Calculations on Nb₆Ni₁₆Si₇ G phase with r2SCAN yield a bulk modulus B of 237 GPa.

With r2SCAN+rVV10, we obtain for the (10-1) surface of La4CoCu3 [Pm] a surface energy per unit area of 1.1 J/m2.

With r2SCAN, we obtain for a (331) slab of C15 YIr₂ an electron work function of 3.6 eV.

With r2SCAN, we obtain for a (101̄2) slab of FeGaTeO₆ [P3̄1c, no. 163] a surface energy per unit area of 1.0 J/m2.

Calculations on vanadium tribromide [P1̄, no. 2] with r2SCAN+U+rVV10 yield a bulk modulus B of 19 GPa.

With HSE06, we obtain for Ag₃AsTe₂S₂ [C2, no. 5] a calculated smallest direct gap of 1.09 eV and a calculated SOC-corrected band gap of 1.08 eV.

Calculations on Li₂Mg₃Si₂ [R3m, no. 160] with r2SCAN yield a rigidity modulus of 44 GPa and a modulus of elasticity of 103 GPa.

Calculations on a (352) slab of NiPd₃S₄ [P4₂/m, no. 84] (ISPIN = 1) with r2SCAN (remark: may be polar) yield a surface energy per unit area of 1.0 J/m2.

With r2SCANh, we obtain for Ba₂ZrS₄ [Pnma, no. 62] (ISPIN = 1) a calculated smallest direct gap of 3.36 eV and a crystallographic density D_x of 3.87 g/cm^3.

With r2SCAN, we obtain for Sc₃AsS [Pnma, no. 62] an atomic volume of 19 A^3/atom.

With r2SCAN+rVV10, we obtain for a (001) slab of Te₅O₄F₂₂ [I4₁/a, no. 88] an ionization energy of 10.3 eV.

Calculations on a (011̄1) slab of TiTaN [P3m1, no. 156] with r2SCAN+rVV10 yield a surface energy per unit area of 2.5 J/m2.

With G0W0 with spin-orbit coupling, we obtain for KZnAs [P6₃/mmc, no. 194] a calculated energy gap of 1.3 eV.

Calculations on Pd₅AlGe [P4/mmm, no. 123] with r2SCAN yield a ΔE_f of -0.6 eV/atom.

With vdW-DF3-opt2, we obtain for 2Ha-tantalum(IV) selenide an atomic volume of 22 A^3/atom. Experiment gives it a volume of 21.58 Å³/atom (diffraction).

With PBEsol, we obtain for Mg4Ni5Sb4 [R3m] a ΔE_f of -0.4 eV/atom.